First-principles data

r2SCAN+rVV10 gives CsSmCdSe₃ in Cmcm, orthorhombic a volume of 31.8 A^3/atom. In the lab, it shows a volume of 31.66 Å³/atom (153 K, diffraction).
vdW-DF3-opt2 gives Ba₆Al₄(B₆O₁₃)(B₆O₁₄)(BO₃)₂ in P-1, triclinic a volume of 12.5 A^3/atom. As measured, it has a volume of 12.44 Å³/atom (290 K, diffraction).
rVV10 gives Sr₄V₂O₄(Se₂O₅)(SeO₃)₄ in Fdd2, orthorhombic a volume of 15.1 A^3/atom. As measured, it has a volume of 14.90 Å³/atom (296 K, diffraction).
PBE+D3 predicts that NdB6 in Pm-3m has a volume of 9.9 A^3/atom. Measurements on NdB6 (Pm-3m) find a volume of 10.05 Å³/atom (diffraction).
PBE+D3 gives Ag2Mo2O7 in P-1 a volume of 13.4 A^3/atom. Measurements on it find a volume of 13.37 Å³/atom (diffraction).
rVV10 predicts that Fe₄O₅ in Cmcm, orthorhombic has a volume of 10.0 A^3/atom. Experimentally, it has a volume of 9.94 Å³/atom (diffraction).
r2SCANh predicts that pyrochlore Y2Ti2O7 in Fd-3m has a volume of 11.6 A^3/atom. In experiments on it, the volume is 11.70 Å³/atom (293 K, diffraction).
vdW-DF-cx predicts that Sc₅Si₃ in P6₃/mcm, hexagonal has a volume of 19.2 A^3/atom.
DFT (r2SCAN) gives MnSn₂ in I4/mcm, tetragonal a volume of 21.1 A^3/atom. Measurements on it find a volume of 20.13 Å³/atom (diffraction).
DFT (PBEsol) gives trigonal Te in P3₁21, trigonal a volume of 32.0 A^3/atom. In experiments on it, the volume is 33.94 Å³/atom (diffraction).
DFT (r2SCAN) gives CsCl-type LuPd in Pm-3m, cubic a volume of 20.1 A^3/atom. Experimentally, it has a volume of 19.91 Å³/atom (diffraction).
rev-vdW-DF2 predicts that Zr₂SnC MAX phase in P6₃/mmc, hexagonal has a volume of 17.9 A^3/atom.